Computed values

CaZn2Al2 (I4/mmm); r2SCAN; a 4.104 angstrom; length of lattice vector c 11.272 angstrom; vs measured: a = 4.127, c = 11.671 Å
alpha-gallium nitride, vacancy-silicon pair (VGa–SiGa), +1 charge state, S = 3/2, symmetry close to C1; r2SCAN on HSE06 geometries (remark: a state with opposed spins is lower; the ground state is unsure); total gallium spin population -0.05 electrons; total nitrogen spin population 3.05 electrons; total silicon spin population 0.00 electrons
bare (110) face of molybdenum, reaction Mo(cht)(CO)3 → Mo(cht)(CO)2* + CO* (Mo(cht)(CO)3 = tricarbonyl(cycloheptatriene)molybdenum) at a full inhibitor layer of 3-hexyne (bound by hexyne → C6H9* + ½ H2; 3.3 per nm²), 1.54 nm² of surface per supercell; r2SCAN+rVV10 (remark: a spectator ligand has slipped on or left its metal; an unconfirmed saddle); smaller reactive Mo-C separation at the transition state 2.49 angstrom; longer of the two reacting Mo-C distances at the TS 3.14 angstrom
free-standing (111) slab of monoclinic (P21/c) ZrO₂ with 5 cation layers, surface loading of 5 H₂O for every 49 Å² of each face; PBEsol on r2SCAN+rVV10 geometries (remark: not checked against measurements; some molecules are loosely bound and turn easily; sensitive to the arrangement of H); absolute difference in E_vac between the top and bottom surfaces 0.01 eV
ferroelectric Pca21-phase ZrO₂ with uncompensated V_O (3.12% of O sites), (001) film, ε_biaxial = -2%, Zr₃₂O₆₂ per cell; r2SCAN+rVV10; average Born effective charge of Zr 5.30 e; average Born effective charge of O -2.73 e
rhodium silicide (Pnma), (100) slab, outer planes as cut: Si/Rh2/Si/Si at depths of 0.0/1.0/2.1/2.8 Å, axes: 5.6 × 3.1 × 6.4 Å; optB88-vdW//rev-vdW-DF2 (remark: not checked against measurements); work function φ 5.02 eV
CHNH(ads) → CH(ads) + NH(ads) on NiSi(010) (Ni–Si termination, axis order b < a < c); RPBE//rev-vdW-DF2 (remark: not checked against measurements); ΔE_rxn (species adsorbed separately) -0.59 eV
3C-silicon carbide, substitutional iron on the carbon site (FeC), charge state 0, off-center Fe resembling a vacancy-interstitial pair, defect density 1e20 cm⁻³; PBEsol (partly with r2SCAN force constants) + T-matrix and Boltzmann transport (remark: the same calculation in r2SCAN missed its lab check; from a small supercell, whose images affect the defect strongly; rough, as a distortion around the defect is nearly unstable); average phonon-defect relaxation rate 1/τ at 2 THz, force-constant change only 2.5 ns⁻¹; average phonon-defect relaxation rate 1/τ at 3 THz, force-constant change only 96 ns⁻¹; average phonon-defect relaxation rate 1/τ at 4 THz, force-constant change only 98 ns⁻¹; average phonon-defect relaxation rate 1/τ at 6 THz, force-constant change only 44 ns⁻¹; average phonon-defect relaxation rate 1/τ at 8 THz, force-constant change only 130 ns⁻¹; average phonon-defect relaxation rate 1/τ at 12 THz, force-constant change only 150 ns⁻¹